When Ge3SiC [Cm] is calculated with GFN1-xTB (tight binding), the cell volume per atom is 18.8 Å³ per atom. We ran PBEsol on CdHgGa2Al2Te8 [C2] and found that its cell volume per atom is 31.5 Å³ per atom. We ran LDA on Ga4TeSeS2 [Pm] (remark: doubtful: it relaxed to a cell whose proportions differ from the given one's by over 8%) and found that its cell volume per atom is 24.6 Å³ per atom. When CaTe2 [Pa-3] is calculated with SevenNet-0 (machine-learned potential), the cell volume per atom is 36.3 Å³ per atom. When Y2VPO8 [I-4m2] is calculated with PBEsol, the cell volume per atom is 12.5 Å³ per atom. When Cs2PbGeI6 [P4/m] is calculated with PET-MAD-S 1.6 (machine-learned potential), the cell volume per atom is 45.8 Å³ per atom. We ran PBEsol on TiMoAlC [P-3m1] and found that its cell volume per atom is 13.3 Å³ per atom. We ran PBEsol on rammelsbergite (NiAs2) [Pnnm] and found that its cell volume per atom is 16.0 Å³ per atom. Measurements on it find a volume of 16.29 Å³/atom (diffraction). When AlGa3P2As2 [Pm] is calculated with MACE-MPA-0 (machine-learned potential), the cell volume per atom is 22.3 Å³ per atom. We ran PBE+D3(BJ) on 2H-TaS2 [P63/mmc] and found that its cell volume per atom is 18.9 Å³ per atom. In experiments on it, the volume is 19.18 Å³/atom (diffraction). We ran rev-vdW-DF2 on PtSSe [P2_1/m] and found that its cell volume per atom is 19.5 Å³ per atom. We ran LDA on Hf3SnSe8 [P-3m1] and found that its cell volume per atom is 24.0 Å³ per atom. We ran PBE on Ba2SrPt3Sb3 [R32] and found that its cell volume per atom is 30.1 Å³ per atom. We ran PBEsol on MgZn3O4 [Cm] and found that its cell volume per atom is 11.8 Å³ per atom. When CdMnSeTe [R3m] is calculated with PET-OMat-S (machine-learned potential) (remark: not the ground state), the cell volume per atom is 30.7 Å³ per atom. We ran MACE-MPA-0 (machine-learned potential) on ScAl3N4 [Pm-3m] and found that its cell volume per atom is 9.5 Å³ per atom. When W2MoGeSi5 [Cm] is calculated with PBEsol, the cell volume per atom is 13.6 Å³ per atom. When Al3GaSb4 [P-43m] is calculated with PET-OMat-S (machine-learned potential), the cell volume per atom is 30.2 Å³ per atom. When TiVGe2Si2 [F222] is calculated with PBE, the cell volume per atom is 14.5 Å³ per atom. We ran PET-MAD-S 1.6+D3(BJ) (machine-learned potential) on TiBr3Cl [P2] and found that its cell volume per atom is 28.5 Å³ per atom. When PdNiGe2 [Pmn2_1] is calculated with PBE, the cell volume per atom is 15.2 Å³ per atom. We ran PBE on ZrTiPt2Si2 [Pmn2_1] and found that its cell volume per atom is 15.8 Å³ per atom. We ran PBE on ScCoSi [Pnma] and found that its cell volume per atom is 14.6 Å³ per atom. When InGaAlN3 [P2_1] is calculated with PBEsol, the cell volume per atom is 12.2 Å³ per atom.